r2SCAN+rVV10 predicts that RbAg2I3 in No. 31 has a heat of formation of -0.70 eV atom⁻¹.
PBEsol predicts that the (10-11) surface of MoTe3O9 in P31c has a surface energy of 0.44 J/m².
Measurements on YbO (Fm-3m) find a band gap of 0.25 eV (film, optical absorption). HSE06 gives ytterbium monoxide in No. 225 a theoretical direct gap E_g^dir of 0.75 eV.
r2SCAN predicts that Mg3Al2B8O in R-3m has a heat of formation of -0.57 eV atom⁻¹.
Meep, on r2SCAN with the gap of HSE06 gives Zn7InCrSn3ON11 in No. 31 an ER of the wire-grid polarizer (WGP) at 193 nm of 55.9 dB and a wire-grid polarizer transmittance at 193 nm of 28 %.
r2SCAN+U gives strontium ferrate(VI) in No. 88 an incompressibility of 77 GPa.
Boltzmann equation in r2SCAN predicts that Zr10Co9CuSn2Bi8 in No. 81 (temperature: 300) has a mean κ_lat at T = 300 K obtained by solving the phonon Boltzmann equation with r2SCAN force constants of 9.64 W/(m·K), a 300 K lattice thermal conductivity (LTC) in the lowest-κ direction from r2SCAN Boltzmann transport calculations of 8.78 W/(m·K), a κ_L anisotropy (max/min) at 300 K from the r²SCAN phonon BTE of 1.29 and an average relative linewidth ⟨Γ/ω⟩ at 300 K from the r2SCAN phonon Boltzmann equation of 0.57 %.
HSE06 gives SrGa2P2 in P2/m a theoretical E_gap of 1.03 eV.
r2SCAN predicts that HoScHg in No. 62 has a mass per unit volume of 9.25 g/cm³, a decomposition energy ΔE_d (compound minus competing phases) of -1 meV/atom and a D(E_F) of 0.29 per eV per atom.
r2SCAN gives the (11-20) surface of Ta2CuZn3 in P63/mmc a surface energy of 2.14 J/m².
r2SCAN+U predicts that NaTaMoO6 in P1 has a mass per unit volume of 5.74 g/cm³ and a decomposition energy ΔE_d (compound minus competing phases) of 55 meV/atom.
r2SCAN gives GeSiO4 in No. 65 (temperature: 300, grain: 20) a lattice thermal conductivity along the most conductive direction at 300 K (BTE, r2SCAN) of 68.56 W/(m·K), an isotropic average of the lattice thermal conductivity tensor at 300 K without isotopic disorder (phonon Boltzmann equation, r2SCAN meta-GGA) of 55.04 W/(m·K), a 4ph scattering rate Γ_4ph normalised by the total rate for heat-carrying modes at 300 K (BTE with r2SCAN force constants) of 2.4 %, a phonon mean free path at 50% cumulative lattice thermal conductivity at 300 K (BTE, r2SCAN) of 63.6 nm, an aa component of the lattice thermal conductivity tensor at 300 K (BTE with r2SCAN force constants) of 47.82 W/(m·K) and a lattice thermal conductivity along the b axis at 300 K (BTE, r2SCAN) of 41.32 W/(m·K).
phonons at Γ and the response to a field (r2SCAN+rVV10) gives vanadium pentoxide in No. 9 (temperature: 900, bands: hse06, carriers: electrons, doping: 19) a zero-frequency dielectric constant ε(0) given to AMSET of 26.7 and an effective polar-mode energy E_po of 82 meV.
HSE06 predicts that Rb2I4O11 in No. 1 has a mean atomic volume of 19.3 Å³ per atom.
r2SCAN gives Hf3N4H in P4mm a magnetization M of 0.00 μ_B/atom.
r2SCAN predicts that Pb4MgSeS4 in No. 12 has an electronic contribution to the dielectric constant of 11.50.
r2SCAN gives sodium aurate in No. 12 an incompressibility of 71 GPa.
r2SCAN predicts that Pb3CdO4 (111) in No. 218 (remark: perhaps lowered by a distortion) has a surface energy of 0.07 J/m².
r2SCAN predicts that Fe4CoNi in No. 156 has a mean atomic volume of 11.5 Å³ per atom.
r2SCAN predicts that Li3PtGaGe in No. 156 has a mean atomic volume of 14.1 Å³ per atom.
r2SCAN gives BeB2C2 in No. 59 a shear elastic modulus of 163 GPa and an E of 386 GPa.
r2SCAN predicts that MgGa11Nb3O24 in No. 8 has an incompressibility of 163 GPa.
r2SCAN predicts that NaW3O8 in No. 38 has a mean atomic volume of 12.2 Å³ per atom.
Boltzmann equation in r2SCAN predicts that Cs2AgAl3Te6 in No. 15 (temperature: 300) has a mean κ_lat at T = 300 K obtained by solving the phonon Boltzmann equation with r2SCAN force constants of 0.47 W/(m·K), a 300 K lattice thermal conductivity (LTC) in the lowest-κ direction from r2SCAN Boltzmann transport calculations of 0.25 W/(m·K), a κ_L anisotropy (max/min) at 300 K from the r²SCAN phonon BTE of 2.40, an average frequency-normalised phonon broadening at 300 K at the r2SCAN level of 2.5 % and a relative coherence contribution to the lattice thermal conductivity at 300 K (r2SCAN) of 26 %.
When the (100) surface of GeSe (Pnma) is measured, the ionisation energy is 5.12 eV (orthorhombic layered, (100) face, UPS). r2SCAN+rVV10 predicts that the (100) surface of alpha-GeSe in Pnma has a valence band maximum below the vacuum level of 4.99 eV.
r2SCAN gives Ba3Al4O9 in No. 2 a mass per unit volume of 4.34 g/cm³, a decomposition energy ΔE_d (compound minus competing phases) of -6 meV/atom and an atomization energy per atom of 6.15 eV atom⁻¹.
r2SCAN+rVV10 gives RbCaI3 in No. 62 a heat of formation of -1.82 eV atom⁻¹.
r2SCAN+rVV10 gives RbInTe2 in No. 140 a lowest zone-centre optical mode frequency of 49 cm-1 and a maximum zone-center phonon frequency with LO-TO splitting of 188 cm-1.
Boltzmann equation in r2SCAN gives La3Ga3Al2SnO14 in No. 150 a relative coherence contribution to the lattice thermal conductivity at 300 K (BTE, r2SCAN) of 46.00 %, a maximum-to-minimum directional phonon thermal conductivity ratio at 300 K from the r²SCAN functional of 1.6, a lowest directional κ_L at 300 K (r2SCAN) of 1.10 W/(m·K), an average frequency-normalised phonon broadening at 300 K at the r2SCAN level of 4.6 % and a mean κ_lat at T = 300 K obtained by solving the phonon Boltzmann equation with r2SCAN force constants of 1.33 W/(m·K).
r2SCAN predicts that Ti2Be2C3 (10-10) in No. 194 has a surface energy of 1.90 J/m².
AMSET without the carriers' screening of phonons (r2SCAN's bands fitted to HSE06's, with spin-orbit coupling) predicts that CdGaSbS in Pmn21 (temperature: 900, bands: hse06, carriers: electrons, doping: 19) has a Seebeck coefficient calculated with AMSET at 900 K and an electron concentration of 10¹⁹ cm⁻³ of -173 μV K⁻¹.
r2SCAN gives Li8Ta3W2Sb5O30 in P1 a heat of formation of -2.24 eV atom⁻¹.